First-principles data

a (0001)-oriented Ir₃Rh₃Pt surface (R-3) (8.8 Å thick film) was studied in DFT (r2SCAN), where its average distance from each atom to its closest neighbor equals 2.652 Å, its slab thickness between the outermost nuclei equals 6.757 Å and its shortest interatomic distance d_min equals 2.635 Å.

Within hybrid DFT (HSE06), a two-dimensional crystal of Zr₃TiTe₈ is found to have an E_vac − EF of 4.8 eV.

CaRu₂O₆ (P-31m) was studied in DFT (PBEsol), where its average volume per atom equals 12 A^3/atom.

a (100)-oriented MoCoNi₂Si₅ surface (Imm2) (7.6 Å thick film) was studied in MS1, where its density of states within about 0.2 eV of the Fermi energy equals 0.416 states/eV per atom.

MnNi₃Se₆ (R-3) was studied in MACE-MPA-0 (machine-learned potential), where its Debye temperature (elastic) equals 266.6 K.

Within vdW-DF-cx, lead-site aluminum in pyrite-type lead dioxide (substitution level 1/16) (remark: doubtful: it includes the strain energy of another functional's geometry) is found to have a ΔE_sub of -3.8 eV.

LaPt₄Al₃ (C2/m) was studied in WC, where its calculated Eg equals 0.0 eV.

rock-salt strontium polonide was studied in DFT (PBEsol), where its calculated lowest direct band-gap energy E_dir equals 1.653 eV.

The (100) surface of YbFe2Ge2 (I4/mmm) (7.7 Å film) was studied in HISS, where its calculated Eg equals 0.0 eV. When bulk YbFe2Ge2 (I4/mmm) is measured, the band gap is 0 eV (a metal, no gap).

Within DFT (r2SCAN), a neutral vacancy on the bismuth sublattice in MoBiF₆ (R-3) (32-atom simulation cell, with respect to the elemental phases) is found to have an E_form of 1.9 eV.

A neutral native fluorine interstitial in α-cristobalite beryllium fluoride (beryllium-rich, 48 atoms/cell) was studied in r²SCAN+D3(BJ) (remark: doubtful: it includes the strain energy of another functional's geometry), where its E_form equals 6.7 eV.

a (110)-oriented Fr₂ScInCl₆ surface (Fm-3m) (7.7 Å thick film) was studied in hybrid DFT (HSE06), where its calculated lowest direct band-gap energy E_dir equals 4.651 eV.

Within hybrid DFT (HSE06), HfCuSiAs (P4/nmm) (remark: doubtful: it includes the strain energy of another functional's geometry) is found to have a formation energy of -0.6 eV/atom.

Ba₂Ag₂S₂Se (C2/m) was studied in rMS-RPBEl, where its calculated Eg equals 1.3 eV.

Within PET-OMAD-S (machine-learned potential), tellurium-site bromine in CuZn₂GaTe₄ (I-42m) (substitution level 1/16) is found to have a ΔE_sub of 0.2 eV.

Within TPSS, rhombohedral LaAlO3 (R-3c) is found to have a calculated width of the largest electronic gap close to EF of 3.876 eV and a calculated energy separation between the highest filled and lowest empty states of 3.876 eV. Experiment gives it a band gap of 5.6 eV (perovskite).

L12 MnPd₃ (Pm-3m) was studied in DFT (LDA) (remark: doubtful), where its average band velocity magnitude at EF equals 2.686 10⁵ m/s.

HfMoWO9 (P4mm) was studied in hybrid DFT (HSE06), where its density of states within about 0.4 eV of the Fermi energy equals 0.143 states/eV per atom, its spin polarization around the Fermi energy equals -98.75 % and its maximum atom-resolved spin moment equals 0.561 Bohr magnetons.

Within MS-B86bl, a two-dimensional crystal of TaCoTe₅ (Cmcm) (1 ML) is found to have a calculated Eg of 0.0 eV.

Antimony-site lead in MgAgAs-type LuPtSb (substitution level 1/8) was studied in DFT (r2SCAN), where its cell parameter a equals 6.508 Å, its average of the 4 shortest interatomic distances from the doping site equals 2.856 Å and its ΔV/V (per-atom volumes) equals 0.751 %.

Within BEEF-vdW, zirconium-site silver in cubic zirconium carbide (substitution level 1/16) (remark: doubtful: it includes the strain energy of another functional's geometry) is found to have a ΔE_sub of 6.9 eV.

a (110)-oriented Mg₂Y₃Au₂AgIn surface (Amm2) (5.8 Å thick film) was studied in DFT (r2SCAN), where its E_vac − EF equals 3.3 eV.

Tin-site lead in ZnAl₂SnO₆ (R3) (substitution level 1/4) was studied in HISS, where its calculated width of the largest electronic gap close to EF equals 4.988 eV and its calculated energy separation between the highest filled and lowest empty states equals 4.988 eV.

A neutral vacancy on the carbon sublattice (next to 3 Mo, 2 Nb and 1 Ti) in TiMo₂NbC₄ (P-1) (32-atom simulation cell, with respect to the elemental phases) was studied in r²SCAN+D3(BJ)-ATM, where its E_form equals -0.3 eV.